Simulation summary

With r2SCAN, we obtain for the cobalt nickel sulfide CoNi₅S₈ [No. 216] a V/N of 14.6 Å^3/atom.

With r2SCAN, we obtain for intermetallic Sc₅Ag₄Al [No. 123] (ε_biax = -0.75% in the (100) plane) a cell parameter along the c axis of 16.95 Å, a ρ_calc of 5.745 g/cm3, an average nearest-neighbour interatomic distance of 2.936 Å, a minimum first-shell distance around Al of 2.949 Å, a longest Al–X distance (X = first-shell neighbor) of 2.949 Å and an out-of-plane strain normal to (100) of 1.031 %.

Calculations on Ti₂AuNiCu₂In₂ [No. 115] with r²SCAN+rVV10 yield a ΔEf of -0.28 eV per atom.

Calculations on the niobium arsenide NbAs [No. 109] with r2SCAN yield an a-axis lattice constant of 3.456 Å, a cell parameter along the c axis of 11.78 Å, a ρ_calc of 7.919 g/cm3, an average nearest-neighbour interatomic distance of 2.625 Å, a minimum first-shell distance around Nb of 2.625 Å and a longest Nb–X distance (X = first-shell neighbor) of 2.629 Å. Experimentally, it has a = 3.453, c = 11.672 Å and a density of 7.93 g/cm³ (tetragonal).

Calculations on the potassium neptunium sulfide KNp₂S₆ [No. 71] with PBEsol yield a theoretical VBM–CBM gap of 0.00 eV.

With LDA, we obtain for BaHfSn2O6 [P4mm] (remark: doubtful: it includes the strain energy of another functional's geometry) a ΔEf of -2.67 eV per atom.

With HSE06, we obtain for the lead aluminum oxide Pb₂Al₂O₅ [No. 71] a ρ_calc of 4.872 g/cm3, an average nearest-neighbour interatomic distance of 1.860 Å, an a-axis lattice constant of 4.013 Å, a unit-cell edge length b of 6.080 Å, a cell parameter along the c axis of 15.32 Å and a mean bond length between the Pb site and its 6 nearest neighbours of 2.570 Å. When Pb2Al2O5 (cubic) is measured, the density is 6650 kg/m³.

Calculations on SrPbO3 [R-3c] with MS-B86bl yield a ΔEf of -1.58 eV per atom. Experimentally, SrPbO3 (Pnma) has a formation enthalpy of -949.4 kJ/mol (powder, 298.15 K, isoperibol solution calorimetry in 6M HCl).

Calculations on Ge₂MnSe₄ [No. 12] (moments aligned in the same direction) with rev-vdW-DF2 yield an a-axis lattice constant of 6.365 Å, a unit-cell edge length b of 3.675 Å, a cell parameter along the c axis of 13.32 Å, a ρ_calc of 5.572 g/cm3 and an average nearest-neighbour interatomic distance of 2.534 Å.

With SevenNet-l3i5 (machine-learned potential), we obtain for Rb₂SnSe₂O₈ [No. 166] a G_VRH of 14.93 GPa, a Young's modulus (Voigt–Reuss–Hill average) of 38.95 GPa, a C11 of 58.87 GPa, a C12 of 30.25 GPa, a C13 of 17.72 GPa and a C33 of 52.90 GPa.

Calculations on LiZnInSe3 [Cm] with PBEsol yield an incompressibility of 41 GPa.

Calculations on ScZrCoZn [P4mm] with PBEsol yield a V/N of 16.5 Å^3/atom.

With GAM, we obtain for Be2Zn2STe3 [R3m] (remark: without LO-TO splitting) a highest phonon wavenumber at q = 0 (without LO–TO splitting) of 539 cm⁻¹.

With r2SCAN, we obtain for Y₄SnSbS₂ [No. 10] (ε_biax = -2.4% in the (010) plane) a V/N of 24.8 Å^3/atom.

Calculations on intermetallic La₂PtGa₁₀ [No. 139] with r2SCAN yield a theoretical VBM–CBM gap of 0.00 eV.

Calculations on SnO2 [Fd-3m] (+4.5% shear strain between [110] and [001]) with r2SCAN yield an E_strain of 7.307 meV atom⁻¹ and a shearing stress (τ) of 3.486 GPa.

With HSE06, we obtain for intermetallic Co₅GaAl₄ [No. 123] a lowest zone-center optical phonon frequency (negative if imaginary) of 105.2 cm⁻¹.

Calculations on Rb₂SnSeTe [No. 11] with BLYP (remark: doubtful: it includes the strain energy of another functional's geometry) yield a ΔEf of -0.98 eV per atom.

Calculations on intermetallic MoIrCo [No. 11] with PBEsol yield a V/N of 13.1 Å^3/atom.

With PBEsol, we obtain for α-BiFeO₃ (+2% biaxial (112̄0) strain at constant perpendicular cell length) a mh* (harmonic average over directions) of 3.041 m_e, a maximum local spin moment of 3.566 μB, an E_strain of 6.819 meV atom⁻¹ and an average in-plane stress (tensile positive) of 4.255 GPa. Experiment gives unstrained BiFeO3 (rhombohedrally distorted perovskite, R3c) an ordered moment of 4.11 μB (single crystal, for Fe).

Calculations on Mn₂ZrCSi [No. 63] (AFM, alternating (100) planes) with PBEsol yield a magnetic moment of 0.00 μB/atom.

Calculations on Nb2WCo4Ag [Pmmm] (+3% uniaxial strain along [100], other dimensions held) with r2SCAN yield a theoretical VBM–CBM gap of 0.00 eV.

With SG4, we obtain for intermetallic V₇Zn [No. 139] a density of electronic states g(E) within roughly 0.2 eV on either side of the Fermi level of 1.400 states/eV per atom.

Calculations on the sodium lithium tungsten oxide NaLiWO₄ [No. 82] with PBEsol yield an a-axis lattice constant of 5.249 Å, a cell parameter along the c axis of 8.271 Å, a ρ_calc of 4.047 g/cm3 and an average nearest-neighbour interatomic distance of 1.898 Å.